orthorhombic CrCl2 (space group No. 58)
functional: PBE+D3
remark: D3 may have made this false
spin moment of Cr: 3.28 μB
expt.: ordered moment = 3.86 μB (distorted rutile, for Cr)

rhombohedral Sc3CrO6 (space group No. 148)
functional: PBE+D3
spin moment of Cr: 2.37 μB

HgCr2Se4 (space group Fd-3m)
functional: BLYP
spin moment of Cr: 2.90 μB
expt.: ordered moment = 3 μB (for Cr, 2 K, saturation magnetization per Cr ion)

orthorhombic Cr3B4 (space group No. 71)
functional: MS2
spin moment of Cr: 1.36 μB

orthorhombic CrOCl (space group No. 59)
functional: HSE06+D3
spin moment of Cr: 2.46 μB

tetragonal Cr5Ge3 (space group No. 140)
functional: HSEsol
spin moment of Cr: 3.46 μB

orthorhombic CrB
functional: rev-vdW-DF2
spin moment of Cr: 0.00 μB

PdCrO2 (space group R-3m)
functional: r2SCAN0
spin moment of Cr: 2.44 μB
expt.: ordered moment = 2.2 μB (delafossite, single crystal, for Cr, 2 K, single-crystal neutron diffraction)

A15 Cr3Si
functional: SCAN
spin moment of Cr: 1.07 μB

NaCrSi2O6 (space group C2/c)
functional: rev-vdW-DF2
spin moment of Cr: 2.35 μB
expt.: ordered moment = 2.3 μB (for Cr)

mcconnellite (CuCrO2)
functional: r2SCAN+D4
spin moment of Cr: 2.40 μB
expt.: ordered moment = 2.8 μB (single crystal, for Cr, 5 K, neutron diffraction)

Cr2GeC MAX phase
functional: vdW-DF-cx
spin moment of Cr: 0.60 μB